DFT-r2SCAN predicts that BiSbO4 (Cmmm, no. 65) has an atomic volume of 14.3 Å3/atom. Experimentally, BiSbO4 (C2/c) has a volume of 12.86 Å³/atom (293 K, diffraction).